Calculated properties

Q: What does r²SCAN give for rhombohedral MnRu2Al (space group R-3m)?
A: The volume is 13.1 Å^3/atom.

Task: estimate the PBEsol result for TiCuRhGa (space group F-43m).
Answer: bulk elastic modulus 182 GPa

Task: estimate the r²SCAN result for cubic Ba6ZrS8 (space group Fm-3m).
Answer: low-frequency dielectric constant 13.0

Task: estimate the r²SCAN result for tetragonal AuInSn2 (space group P4mm) (remark: doubtful).
Answer: average Fermi velocity 9.000 10⁵ m/s

Task: estimate the HSE12 result for zinc-blende magnesium selenide (+2.4% biaxial strain in (001), no Poisson relaxation).
Answer: theoretical energy gap 3.68 eV
In the lab, unstrained MgSe (zincblende, F-43m) shows a band gap of 4.0 eV.

Q: What does r2SCAN+D4 give for InAt3 (space group C2/m) (remark: doubtful: it includes the strain energy of another functional's geometry)?
A: The formation enthalpy is -0.74 eV/atom.

Q: What does LDA give for tetragonal CaRuCoSi2 (space group I-4m2)?
A: The density of states N(E) averaged over approximately E_F ± 0.2 eV is 0.545 states/eV per atom.

Task: estimate the MACE-MPA-0 (machine-learned potential) result for hexagonal lead(II) telluride (space group P63/mmc) (under biaxial strain of +1.2% in the (11-20) plane).
Answer: volume 36.2 Å^3/atom
When unstrained PbTe (Fm-3m) is measured, the volume is 33.36 Å³/atom (120 K, diffraction).

Q: What does PET-OMat-S (machine-learned potential) give for monoclinic ordered InAs0.75P0.25 (space group Cm)?
A: The Γ-point frequency of the computational cell's topmost phonon branch is 282.0 cm-1 and the excess enthalpy over a mechanical mixture of P63mc InP and P63mc InAs is 5.589 meV atom⁻¹.

Q: What does PBEsol give for orthorhombic PtMn3B2 (space group Fmm2)?
A: The volume is 9.6 Å^3/atom.

Task: estimate the HSE06 result for trigonal MgLaAlPb2 (space group P3m1).
Answer: theoretical energy gap 0.00 eV

Q: What does HSE06 give for tetragonal W8Hg (space group I4/mmm) (uniaxial [001] strain of +1.2%)?
A: The theoretical energy gap is 0.00 eV.

Q: What does PBEsol+D3(BJ) give for tetragonal ordered Ge0.5Si0.5S2 (space group I-4) (remark: doubtful: it relaxed to a cell whose proportions differ from the given one's by over 8%)?
A: The formation enthalpy is -0.65 eV/atom.

Q: What does WC+SOC give for cubic thallium astatide (space group Fm-3m)?
A: The theoretical energy gap is 1.05 eV.

Q: What does PET-OMAD-S (machine-learned potential) give for tetragonal BaAg2PtSi (space group I4mm)?
A: The lowest zone-center optical phonon frequency (negative if imaginary) is 73.05 cm-1.

Task: estimate the HSE06 result for monoclinic GeHfO4 (space group P21/c).
Answer: theoretical min. direct gap 4.447 eV

Task: estimate the BEEF-vdW result for orthorhombic AlGaTe3 (space group Cmc21).
Answer: formation enthalpy -0.34 eV/atom

Task: estimate the HSE06 result for zinc(II) oxide (under biaxial strain of -3% in the (10-10) plane).
Answer: theoretical min. direct gap 2.517 eV and average in-plane normal stress (+ tensile, − compressive) -5.821 GPa
In the lab, unstrained ZnO (P63mc) shows a band gap of 3.2 eV (bulk).

Task: estimate the r2SCAN-L result for NbRhCu4 (space group F-43m) (at 9 GPa).
Answer: volume 12.4 Å^3/atom

Task: estimate the r2SCAN+rVV10 result for cubic Ba2HfMnO6 (space group Fm-3m) (remark: not the ground state).
Answer: magnetization M 0.30 μB per atom

Q: What does HSE06 give for monoclinic Cu2Sn2AsBiSb2 (space group C2) (remark: doubtful: it includes the strain energy of another functional's geometry)?
A: The formation enthalpy is 0.03 eV/atom.

Task: estimate the RPA@r2SCAN result for Ca2ZnO3 (space group P-3m1).
Answer: formation enthalpy -2.66 eV/atom

Q: What does PBEsol give for monoclinic BaCaGeS4 (space group P21/m)?
A: The electron band mass is 0.70 mₑ.

Q: What does PET-OMat-S (machine-learned potential) give for tetragonal Au2NiGa (space group P4/mmm)?
A: The volume is 15.4 Å^3/atom.